Simulation summary

r2SCAN+D3(BJ) run on Ga4Te2SeS (No. 156), -2.4% uniaxial strain along [11-20] finished: computed band gap = 0.27 eV
HSE06 hybrid DFT run on ordered Ge0.25Si0.75O2 (No. 71), +4.5% shear strain between [010] and [001] finished: computed band gap = 5.47 eV
HSE06@PBE run on ordered Sn0.75Ge0.25O2 (No. 12), -1.5% uniaxial strain along [100] finished: computed band gap = 2.33 eV
GW (G0W0@PBEsol) run on GeSi2O6 (No. 5) finished: computed band gap = 7.80 eV
TPSS run on Ge2SiC (No. 8) finished: computed band gap = 0.00 eV
GLLB-SC run on WMoS2Se2 (Pm), -3% biaxial strain in the (001) plane finished: computed band gap = 1.31 eV [lab value: WMoS2Se2 (alloy, P63/mmc): optical gap 1.74 eV (nanostructure, UV-Vis absorbance)]
r2SCAN meta-GGA run on SrZn2Ge2 (No. 139), +2% biaxial strain in the (001) plane finished: computed band gap = 0.00 eV [lab value: unstrained SrZn2Ge2 (I4/mmm): band gap 0 eV (metallic, no gap)]
HSE06@PBE run on zinc-blende AlP (F-43m), -1% biaxial strain in the (110) plane finished: computed band gap = 2.23 eV [lab value: unstrained AlP (F-43m): band gap 2.4 eV (300 K)]
PBE+D3(BJ) run on SbAs7 (No. 6), +0.5% biaxial strain in the (100) plane finished: computed band gap = 0.00 eV
HSE06@PBE run on BaB2ZrO6 (No. 148) finished: computed band gap = 6.48 eV
DFT (PBE) run on Ga3Al (I4/mmm), at 16 GPa finished: computed band gap = 0.00 eV
GW (G0W0@PBE) run on LiNbO3-type ZnGeO3 (R3c), +2% biaxial strain in the (10-10) plane finished: computed band gap = 2.54 eV
r2SCAN+rVV10 run on SnO (No. 36) finished: computed band gap = 1.58 eV [lab value: SnO (P4/nmm): band gap 0.7 eV (indirect, approximate)]
HSE06 hybrid DFT run on ordered GaAs0.75Sb0.25 (No. 25) finished: computed band gap = 0.89 eV [lab value: GaAs0.75Sb0.25 (alloy, F-43m): band gap 1.08 eV (film, 300 K, photoemission)]
GW (G0W0@PBE) run on ordered AlSe0.5S0.5 (No. 164), on the lattice of Ga2SeS finished: computed band gap = 1.91 eV
DFT-LDA run on CsTlF3 (No. 225), +2% biaxial strain in the (001) plane, other dimensions held finished: computed band gap = 1.78 eV
GW (G0W0@PBE) run on zinc blende Si0.5Ge0.5 (No. 216) finished: computed band gap = 1.02 eV [lab value: Si0.5Ge0.5 (alloy, amorphous): optical gap 1.43 eV (film, hydrogenated a-Si,Ge:H, about 50 at.% Ge, magnetron sputtered, Tauc plot)]
DFT (PBE) run on FeCo2Te4 (No. 12), at 5 GPa finished: computed band gap = 0.00 eV
PW91 run on rutile MnF2 (P42/mnm) (remark: not the ground state) finished: computed band gap = 1.47 eV [lab value: band gap 9.0 eV (rutile)]
PBEsol+D3(BJ) run on RbO4Cl (No. 216), on the lattice of CsO4Cl finished: computed band gap = 5.09 eV
MS2 run on IrSe2 (No. 164) finished: computed band gap = 0.00 eV [lab value: IrSe2 (Pnma): optical gap 1.0 eV (298 K, approximate)]
HSE06@PBE run on SiO2 (No. 46), +1.6% biaxial strain in the (001) plane finished: computed band gap = 7.38 eV [lab value: unstrained SiO2 (phase not stated): band gap 9.0 eV (indirect)]
revPBE run on IrAl2 (No. 123), +1.5% uniaxial strain along [110], other dimensions held finished: computed band gap = 0.00 eV
PW91 run on BaTiO3 (No. 99), on the lattice of PbTiO3 finished: computed band gap = 1.82 eV [lab value: unstrained BaTiO3 (P4mm): band gap 3.25 eV]